Calculated properties

DFT-PBE predicts that Hf2AlLiO6 (#123) has a mass density of 6.149 g/cc, a mean nearest-neighbor separation of 2.163 Å, a lattice parameter along the a axis of 4.026 Å, a unit cell dimension c of 8.112 Å and an average nearest-neighbor distance at the 6-coordinate Hf site of 2.038 Å.

DFT-PBE gives NbTaAsSb (#44) a mass density of 10.03 g/cc, a mean nearest-neighbor separation of 2.674 Å, a lattice parameter along the a axis of 3.555 Å, a lattice parameter b of 3.625 Å, a unit cell dimension c of 12.09 Å and an average nearest-neighbor distance at the 6-coordinate Sb site of 2.783 Å.

DFT-PBEsol predicts that HfTa8AlC6 (P-6m2) has a mass density of 13.79 g/cc, a mean nearest-neighbor separation of 2.283 Å, a lattice parameter along the a axis of 3.112 Å, a unit cell dimension c of 24.77 Å and an average nearest-neighbor distance at the 12-coordinate Hf site of 3.116 Å.

Measurements on VSi2 (P6222) find a density of 4.71 g/cm³ (C40, calculated from X-ray cell) and a = 4.571, c = 6.372 Å. DFT (LDA) predicts that hexagonal vanadium disilicide has a mass density of 4.835 g/cc, a mean nearest-neighbor separation of 2.459 Å, a lattice parameter along the a axis of 4.503 Å, a unit cell dimension c of 6.285 Å and an average nearest-neighbor distance at the 10-coordinate V site of 2.549 Å.

DFT-PBEsol gives GeSc2SeTe3 (#44) a mass density of 5.515 g/cc, a mean nearest-neighbor separation of 2.796 Å, a lattice parameter along the a axis of 5.712 Å, a lattice parameter b of 5.734 Å, a unit cell dimension c of 11.48 Å and an average nearest-neighbor distance at the 6-coordinate Sc site of 2.850 Å.

DFT-PBEsol predicts that Ru3Ta (#221) has a mass density of 14.04 g/cc, a mean nearest-neighbor separation of 2.726 Å, a lattice parameter along the a axis of 3.855 Å and an average nearest-neighbor distance at the 12-coordinate Ru site of 2.726 Å.

DFT (r2SCAN) gives HgY (#225) a mass density of 8.397 g/cc, a mean nearest-neighbor separation of 3.059 Å, a lattice parameter along the a axis of 6.118 Å and a shortest interatomic distance involving Hg of 3.059 Å.

In the lab, AlSb (F-43m) shows a density of 4218 kg/m³ (298 K) and a = 6.136 Å (zincblende, 298 K). DFT (LDA) predicts that B3 aluminium antimonide has a mass density of 4.288 g/cc, a mean nearest-neighbor separation of 2.655 Å, a lattice parameter along the a axis of 6.131 Å and an average nearest-neighbor distance at the 4-coordinate Sb site of 2.655 Å.

DFT-PBEsol gives KCu2Se2 (I4/mmm) a mass density of 5.191 g/cc, a mean nearest-neighbor separation of 2.625 Å, a lattice parameter along the a axis of 3.878 Å, a unit cell dimension c of 13.79 Å and an average nearest-neighbor distance at the 4-coordinate Cu site of 2.436 Å.

As measured, LuTaO4 (phase not stated) has a density of 9.75 g/cm³. DFT (r2SCAN) predicts that M-type LuTaO4 (C2/c) has a mass density of 9.751 g/cc, a mean nearest-neighbor separation of 1.959 Å, a lattice parameter along the a axis of 6.937 Å, a lattice parameter b of 10.85 Å, a unit cell dimension c of 5.039 Å and a β (conventional cell) of 131.0 degrees.

DFT-PBEsol gives Sr4MgTi3O10 (I-4m2) a mass density of 4.819 g/cc, a mean nearest-neighbor separation of 2.093 Å, a lattice parameter along the a axis of 3.880 Å, a unit cell dimension c of 31.06 Å and a shortest interatomic distance involving Ti of 1.836 Å.

DFT-PBEsol gives TiCuNaN2 (#115) a mass density of 3.921 g/cc, a mean nearest-neighbor separation of 2.109 Å, a lattice parameter along the a axis of 3.531 Å, a unit cell dimension c of 5.515 Å and an average nearest-neighbor distance at the 10-coordinate Na site of 2.975 Å.

When Pd2CaSi2 (I4/mmm) is measured, a = 4.22, c = 9.77 Å. DFT-PBE gives Pd2CaSi2 (#139) a mass density of 5.800 g/cc, a mean nearest-neighbor separation of 2.590 Å, a lattice parameter along the a axis of 4.226 Å, a unit cell dimension c of 9.909 Å and an average nearest-neighbor distance at the 16-coordinate Ca site of 3.238 Å.

DFT-PBEsol predicts that TaBGe2 (R3m) has a mass density of 9.323 g/cc, a mean nearest-neighbor separation of 2.370 Å, a lattice parameter along the a axis of 3.184 Å, a unit cell dimension c of 20.51 Å and an average nearest-neighbor distance at the 3-coordinate Ta site of 2.274 Å.

DFT-PBE predicts that TiZrN2 (#164) has a mass density of 6.162 g/cc, a mean nearest-neighbor separation of 2.210 Å, a lattice parameter along the a axis of 3.082 Å, a unit cell dimension c of 5.474 Å and an average nearest-neighbor distance at the 6-coordinate Ti site of 2.173 Å.

DFT-PBEsol predicts that Sn4Au3Pt (#10) has a mass density of 11.99 g/cc, a mean nearest-neighbor separation of 2.773 Å, a lattice parameter along the a axis of 5.603 Å, a lattice parameter b of 4.246 Å, a unit cell dimension c of 7.339 Å and a β (conventional cell) of 90.33 degrees.

DFT-PBE gives TiNb2TaC3 (#160) a mass density of 8.692 g/cc, a mean nearest-neighbor separation of 2.185 Å, a lattice parameter along the a axis of 3.131 Å, a unit cell dimension c of 30.43 Å and an average nearest-neighbor distance at the 3-coordinate Ti site of 2.134 Å.

DFT-PBEsol gives Sb2AlP3 (#8) a mass density of 5.079 g/cc, a mean nearest-neighbor separation of 2.578 Å, a lattice parameter along the a axis of 12.02 Å, a lattice parameter b of 5.401 Å, a unit cell dimension c of 3.864 Å and a β (conventional cell) of 108.6 degrees.

Experiment gives SrSi2 (I41/amd) a density of 3.51 g/cm³ (α-ThSi2 type, high-pressure high-temperature synthesised form, X-ray diffraction) and a = 4.438, c = 13.83 Å (α-ThSi2 type, high-pressure high-temperature synthesised form, X-ray diffraction). DFT-PBE predicts that β-strontium disilicide (#141) has a mass density of 3.460 g/cc, a mean nearest-neighbor separation of 2.625 Å, a lattice parameter along the a axis of 4.465 Å, a unit cell dimension c of 13.84 Å and an average nearest-neighbor distance at the 12-coordinate Sr site of 3.311 Å.

DFT (LDA) gives TiHfSi4 (#12) a mass density of 6.383 g/cc, a mean nearest-neighbor separation of 2.491 Å, a lattice parameter along the a axis of 13.80 Å, a lattice parameter b of 3.569 Å, a unit cell dimension c of 7.155 Å and a β (conventional cell) of 90.08 degrees.

DFT (r2SCAN) predicts that Sn2SrPbO6 (#187) has a mass density of 6.860 g/cc, a mean nearest-neighbor separation of 2.233 Å, a lattice parameter along the a axis of 5.681 Å, a unit cell dimension c of 5.441 Å and an average nearest-neighbor distance at the 6-coordinate Sn site of 2.081 Å.

DFT-PBE gives Al3In2BN6 (#156) a mass density of 4.832 g/cc, a mean nearest-neighbor separation of 1.874 Å, a lattice parameter along the a axis of 3.193 Å, a unit cell dimension c of 15.78 Å and an average nearest-neighbor distance at the 4-coordinate In site of 2.100 Å.

DFT-PBEsol predicts that Al5GaP6 (#156) has a mass density of 2.647 g/cc, a mean nearest-neighbor separation of 2.364 Å, a lattice parameter along the a axis of 3.857 Å, a unit cell dimension c of 19.01 Å and an average nearest-neighbor distance at the 4-coordinate P site of 2.367 Å.

DFT-PBEsol gives OsMnSrO4 (#107) a mass density of 7.463 g/cc, a mean nearest-neighbor separation of 1.979 Å, a lattice parameter along the a axis of 3.823 Å, a unit cell dimension c of 12.08 Å and an average first-shell bond length around the Mn site of 1.939 Å.

DFT-PBE gives ZnPbSSe (#25) a mass density of 5.984 g/cc, a mean nearest-neighbor separation of 2.595 Å, a lattice parameter along the a axis of 4.140 Å, a lattice parameter b of 5.560 Å, a unit cell dimension c of 4.625 Å and an average nearest-neighbor distance at the 6-coordinate Zn site of 3.030 Å.

DFT-PBEsol predicts that GeGa2Te4 (#166) has a mass density of 6.651 g/cc, a mean nearest-neighbor separation of 2.772 Å, a lattice parameter along the a axis of 3.919 Å, a unit cell dimension c of 40.68 Å and an average nearest-neighbor distance at the 6-coordinate Ga site of 2.810 Å.

Measurements on LiZnAs (F-43m) find a density of 4.58 g/cm³ (zincblende) and a = 5.939 Å (powder, X-ray diffraction). DFT-PBE gives Nowotny–Juza lithium zinc arsenide a mass density of 4.591 g/cc, a mean nearest-neighbor separation of 2.586 Å, a lattice parameter along the a axis of 5.972 Å and an average nearest-neighbor distance at the 8-coordinate As site of 2.586 Å.

DFT-PBEsol predicts that HgZn2S2Se (Imm2) has a mass density of 5.915 g/cc, a mean nearest-neighbor separation of 2.389 Å, a lattice parameter along the a axis of 3.935 Å, a lattice parameter b of 3.968 Å, a unit cell dimension c of 17.06 Å and an average nearest-neighbor distance at the 4-coordinate Hg site of 2.582 Å.

DFT (r2SCAN) predicts that PbMg2Ca (#123) has a mass density of 4.418 g/cc, a mean nearest-neighbor separation of 3.171 Å, a lattice parameter along the a axis of 4.079 Å, a unit cell dimension c of 6.684 Å and an average nearest-neighbor distance at the 14-coordinate Ca site of 3.592 Å.

DFT-PBEsol predicts that NaLiTaNbO6 (R3) has a mass density of 5.850 g/cc, a mean nearest-neighbor separation of 1.974 Å, a lattice parameter along the a axis of 5.344 Å, a unit cell dimension c of 13.77 Å and an average nearest-neighbor distance at the 12-coordinate Na site of 2.763 Å.

DFT (r2SCAN) gives RuCo2PtSi8 (Pmmm) a mass density of 6.391 g/cc, a mean nearest-neighbor separation of 2.324 Å, a lattice parameter along the a axis of 3.781 Å, a lattice parameter b of 5.803 Å, a unit cell dimension c of 7.563 Å and an average nearest-neighbor distance at the 8-coordinate Pt site of 2.496 Å.

DFT (LDA) predicts that lithium indate (#194) has a mass density of 4.872 g/cc, a mean nearest-neighbor separation of 1.859 Å, a lattice parameter along the a axis of 3.258 Å, a unit cell dimension c of 11.40 Å and an average nearest-neighbor distance at the 6-coordinate In site of 2.178 Å.